| Compound | Symmetry | System | observed | Functional | Remark | Computed band-gap energy [eV] |
|---|---|---|---|---|---|---|
| C2SiTi | P6_3mc | (11-20) surface, thickness t = 4.8 Å | - | DFT-PBE | doubtful: the gap is so narrow that the bands may be crossed or inverted | 0.05 |
| AuCuTi2 | P4mm | (110) surface, thickness t = 4.5 Å | - | WC | - | 0.00 |
| In2GaSe3 | Cm | - | - | PBE+D3(BJ) | - | 0.40 |
| monoclinic zirconium oxide | P2_1/c | (010) surface, thickness t = 10.5 Å | bulk ZrO2 (monoclinic, P21/c): band gap 5.83 eV (direct) | PBE0@PBE | - | 4.24 |
| antifluorite Na2S | Fm-3m | (111) surface, 7.5 Å film | - | DFT-r2SCAN | - | 2.95 |
| HfO4Sn | Cmmm | (100) surface, thickness t = 13.6 Å | - | DFT-PBE | - | 1.51 |
| HfSi2N4 | Cc | - | - | B3LYP | - | 3.54 |
| rutile-type silicon dioxide | - | (001) surface, thickness t = 5.4 Å | bulk SiO2 (P42/mnm): optical gap 8.75 eV (single crystal, 290 K, optical absorption threshold) | DFT-PBE | - | 4.26 |
| C40 tungsten silicide | - | - | WSi2 (hexagonal, P6222): band gap 0.4 eV (film, from temperature dependence of resistivity, resistivity versus temperature) | DFT-HSE06 | - | 0.50 |
| beta-indium(II) selenide | - | 2D sheet, 2-layer | bulk InSe (P63/mmc): band gap 1.27 eV (300 K, optical absorption) | HSE06@PBE | - | 1.66 |
| GeSbScTe4 | Cm | - | - | rev-vdW-DF2 | - | 0.00 |
| alpha-cristobalite germanium oxide | - | (001) surface, thickness t = 5.4 Å | bulk GeO2 (rutile, P42/mnm): band gap 4.68 eV (10 K, optical absorption) | PBE+D3 | - | 2.09 |
| AgK2S4Ta | Fddd | (010) surface, thickness t = 16.9 Å | - | LAK | - | 2.24 |
| AlBiGaO6Sc | R3 | - | - | LDA (VWN) | - | 2.99 |
| ordered GaTe0.5Se0.5 | R3m | 2D sheet, 2-layer | GaTe0.5Se0.5 (alloy, monoclinic, C2/m): band gap 1.8 eV (nanostructure, photoluminescence) | HSE06@PBE | - | 1.56 |
| diamond cubic elemental silicon | Fd-3m | (111) surface, film thickness: 9.4 Å, termination: H | bulk Si (diamond cubic, Fd-3m): band gap 1.1 eV | HSE06@PBE | - | 1.75 |
| Ru2Ni | P-3m1 | (11-20) surface, 6.6 Å film | - | AM05 | - | 0.00 |
| CdI2-type magnesium diiodide | P-3m1 | 2D sheet, 4-layer | - | HSE06@PBE | - | 4.56 |
| rock-salt indium(III) nitride | - | (110) surface, thickness t = 8.2 Å | bulk InN (P63mc): band gap 0.67 eV | DFT-HSE06 | - | 0.00 |
| rock-salt magnesium sulphide | Fm-3m | - | - | HSE06@PBE | - | 3.84 |
| zircon-type scandium orthophosphate | - | - | optical gap 7.5 eV (powder, exciton peak in VUV luminescence excitation spectrum) | PBE0 | - | 7.45 |
| Li2Mg | Cmcm | (100) surface, thickness t = 7.3 Å | - | r2SCAN+D3(BJ) | - | 0.00 |
| GeSb2S2Te2 | R3m | - | - | DFT-HSE06 | - | 0.70 |
| orthorhombic cesium lead tribromide | - | (010) surface, thickness t = 9.1 Å | - | DFT-PBEsol | - | 3.17 |
| ordered Ta0.2Nb0.8N | I4/m | (001) surface, thickness t = 8.7 Å | - | DFT-PBE | - | 0.00 |
| Br5Cl5Rb2Sn4 | Cm | - | - | DFT (LDA) | - | 2.39 |
| La2MgO6Ti | P2_1/c | (010) surface, thickness t = 5.7 Å | - | DFT (LDA) | - | 3.20 |
| tin(IV) selenide | Fd-3m | - | SnSe2 (P-3m1): optical gap 1.21 eV (300 K, piezoreflectance) | DFT-PBE | - | 0.38 |
| ordered Ge0.5Si0.5O2 | P-42_1m | (100) surface, thickness t = 6.5 Å | - | DFT-PBE | - | 2.98 |
| CdGePAs | R3m | (11-20) surface, 8.2 Å film | - | DFT-PBEsol | - | 0.43 |
| Cu2NbTi | P4mm | - | - | WC | - | 0.00 |
| Al6AsP2Sb3 | Cm | - | - | PBE0@PBE | - | 1.76 |